DFT results

With PBEsol, we obtain for Ni₂CoPtSi₄ (Pm) an electronic density of states near the Fermi level (within about 0.2 eV) of 0.277 states/eV per atom.

With TPSS, we obtain for Pb2TiRuO6 (P4/mmm) an electronic density of states near the Fermi level (within about 0.2 eV) of 0.281 states/eV per atom, a spin polarization near EF of 13.61 % and a max. atomic spin moment ms of 0.966 Bohr magnetons.

With PBE, we obtain for CrHfCN (R3m) (under 5 GPa) a cell parameter a of 3.137 Å, a c of 14.64 Å, a crystal density of 10.24 g/cm3, an average nearest-neighbor distance ⟨dNN⟩ of 2.141 Å and an average of the 6 shortest interatomic distances from the Cr site of 2.139 Å.

Calculations on fct PtCo with SevenNet-l3i5 (machine-learned potential) yield an atomic volume of 13.6 Å³/atom. Experimentally, it has a volume of 13.34 Å³/atom (diffraction).

Calculations on 2H-tin disulfide (P3̄m1) (+1% strain applied along the [11̄00] axis) with PBEsol+D3 yield a lowest zone-center optical phonon frequency (negative if imaginary) of 207.2 cm⁻¹.

Calculations on cubic calcium titanate (Pm3̄m) with PBE (remark: without LO-TO splitting) yield an ω_max(Γ) of 556 cm⁻¹.

With PBEsol, we obtain for W₂ZnCdO₈ (P2) (+2.4% [100] uniaxial strain, lateral dimensions fixed) an average nearest-neighbor distance ⟨dNN⟩ of 1.901 Å, a distance from zinc to the closest atom in its first coordination shell of 2.060 Å and a largest Zn–ligand distance in the first coordination shell of 2.363 Å.

Calculations on GaCu₄AsO₈ (I4̄m2) with r2SCAN yield a max. atomic spin moment ms of 0.668 Bohr magnetons.